DFT results

Compound; Symmetry; Case; Functional; Remark; Result
orthorhombic ZrIrAl; Pnma; -; HSE06; -; magnetic moment 0.00 μB/atom
trigonal NaLiPbPt2Ir4B7N7Te12; P3; -; r²SCAN+rVV10; -; B0 59 GPa
monoclinic Tb2NBr3; C2/m; -; r²SCAN+rVV10; 4f levels left out; theoretical band gap Eg 2.00 eV
monoclinic BeV2O6; C2; -; r²SCAN+U; -; specific capacity Q at full Li insertion 125 mAh/g
CrFePt2; I4/mmm; -; r²SCAN; -; magnetic moment 0.07 μB/atom
MgMoO4; Cmcm; -; r²SCAN; -; "density 3.90 g/cm^3; decomposition energy (negative if stable) 8 meV per atom; cohesive energy Ec 5.60 eV per atom"
Y4Pa3Bi7; C2/m; -; r²SCAN; -; cell volume per atom 32.1 A^3/atom
monoclinic Sc2TiO5; P21/c; -; HSE06; -; "theoretical direct band gap 5.39 eV; density 3.63 g/cm^3"
CaSiF6; P63/m; -; a hybrid's calculation of manganese's light (HSE06 ΔSCF on r²SCAN+U's structure, scaled to measurement); -; Mn²⁺ photoluminescence (PL) energy 2.5 eV
triclinic Cu11MgHg6Sn5BTe24; P1; -; HSEsol; -; theoretical band gap Eg 0.51 eV
monoclinic Li2CaMgAl2N4; Pc; (1 0 2)-oriented surface; r²SCAN; -; E_surf 1.12 J/m²
NaCl-type gadolinium monotelluride; -; -; r²SCAN; -; "density 7.84 g/cm^3; cohesive energy Ec 4.71 eV per atom; N(EF) 0.649 per eV per atom"